Task: estimate the DFT-r2SCAN result for tetragonal TaTiW2 (P4/mmm, No. 123).
Answer: volume 16 Å3/atom

Q: What does DFT (LDA) give for 6H-SiC (P63mc, No. 186)?
A: The volume is 10 Å3/atom.
As measured, it has a volume of 10.36 Å³/atom (6-layer polytype, diffraction).

Q: What does HISS give for TaTi2SiC4 (P3m1)?
A: The volume is 12 Å3/atom.

Q: What does DFT-PBEsol give for Sc6Ru3Pd2 (Immm)?
A: The volume is 18 Å3/atom.

Task: estimate the PET-OMat-S+D3(BJ) (machine-learned potential) result for tetragonal ordered Sr0.75Ca0.25S (P4/mmm, No. 123).
Answer: volume 26 Å3/atom

Q: What does DFT-PBEsol give for Ti8Co3Cu5 (P4mm)?
A: The volume is 13 Å3/atom.

Q: What does DFT-r2SCAN give for tetragonal Nb4Sn3 (I4/mmm, No. 139)?
A: The volume is 20 Å3/atom.

Q: What does DFT-PBEsol give for rhombohedral Zn3N2 (R-3c, No. 167)?
A: The volume is 11 Å3/atom.